## PaUCo2 [P2221]
r²SCAN results
volume: 16.0 Å³/atom

## ZnGe2S3 [P3m1]
r2SCAN+rVV10 results
volume: 20.8 Å³/atom

## LaHoO2Te [P4/mmm]
GGA-PBEsol results
volume: 19.9 Å³/atom

## Hg(OH)F [P212121]
r²SCAN results
volume: 12.8 Å³/atom
measured: volume 12.59 Å³/atom (diffraction)

## demicheleite-(Cl) (BiSCl) [Pnma]
optB88-vdW results
volume: 26.2 Å³/atom
measured: volume 25.79 Å³/atom (diffraction)

## P8O17 [Pm]
r2SCAN+rVV10 results
volume: 12.6 Å³/atom

## ScSnH [P-6m2]
r²SCAN results
volume: 16.3 Å³/atom

## CuInGeSe4 [I-4]
r²SCAN results
volume: 25.0 Å³/atom